DFT results

* tetragonal ThBiSe in P4/nmm, #129, (001) slab, 8.7 Å film: r2SCAN vacuum work function 3.3 eV
* ruthenium, (10-10)-oriented slab, about 7 Å thick, with Pt for the outermost Ru: PW91 vacuum work function 5.5 eV
* tetragonal NbMo in I41/amd, #141, (110) slab, 4.5 Å film: PBE vacuum work function 4.0 eV
* hexagonal titanium monosulfide in P-6m2, #187, (11-20) slab, 9.8 Å film: PBE vacuum work function 3.6 eV
* Janus PtSSe in P3m1, #156, two-dimensional (2D) nanosheet, 3 layers: LDA (remark: doubtful) vacuum work function 5.7 eV
* lithium, (110)-oriented slab, about 7 Å thick: PBEsol vacuum work function 3.4 eV
* trigonal InAuCuSb in P3m1, #156, (11-20) slab, 8.6 Å film: PBE vacuum work function 4.5 eV
* tetragonal CoCdAs in P4/nmm, #129, (100) slab, 6.0 Å film: PBEsol vacuum work function 4.5 eV
* H2CdO2, P substituting for O in a sheet, 25% P: RPBE (remark: doubtful) vacuum work function 2.5 eV
* hexagonal tantalum diselenide in P63/mmc, #194, two-dimensional (2D) nanosheet, 2 layers: PBE+D3(BJ) vacuum work function 5.4 eV; vs expt.: TaSe2 (P63/mmc): work function 5.5 eV (film, 4 layers, in-situ ultraviolet photoemission)
* trigonal AuCuSb2 in P-3m1, #164, (10-10) slab, 3.8 Å film: PBEsol vacuum work function 4.2 eV
* orthorhombic TiPtSi in Pnma, #62, (010) slab, 5.7 Å film: optB88-vdW vacuum work function 4.5 eV
* trigonal PtNiSi in P3m1, #156, (11-20) slab, 7.8 Å film: r2SCAN+rVV10 vacuum work function 5.1 eV
* BiMoN3, carbon on the nitrogen site (C_N) (1-fold site) in a sheet, 16.7% C: PBE (remark: doubtful) vacuum work function 7.6 eV
* arsenic triselenide, iodine on the selenium site (I_Se) (site 1 of 3) in a sheet, 16.7% I: LDA (remark: doubtful) vacuum work function 4.6 eV
* TaTiRu2, (110)-oriented slab, about 9 Å thick: PBE vacuum work function 4.6 eV
* orthorhombic TaWMo in Fmm2, #42, (110) slab, 3.9 Å film: RPBE vacuum work function 3.7 eV
* rhombohedral RuCuAl4 in R-3m, #166, (11-20) slab, 8.1 Å film: LDA vacuum work function 4.6 eV
* pyrite-type platinum diantimonide in Pa-3, #205, (111) slab, 11.2 Å film: PBEsol (remark: doubtful: the cells may differ in a second way, such as a distortion that only some of them made, so their differences needn't come from the stated change) vacuum work function 4.5 eV
* cubic CoTi in Pm-3m, #221, (110) slab, 12.5 Å film: PBE (remark: doubtful) vacuum work function 4.0 eV
* orthorhombic CoNiSi2 in Pmn21, #31, (100) slab, 6.3 Å film: vdW-DF-C09 vacuum work function 4.6 eV
* cobalt, (110)-oriented slab, about 9 Å thick: PBEsol vacuum work function 4.6 eV
* L12 Fe3Ge, (111) slab, 8.3 Å film: PBEsol vacuum work function 4.8 eV
* NaTiWO4, two-dimensional (2D) nanosheet: r2SCAN (remark: doubtful) vacuum work function 6.8 eV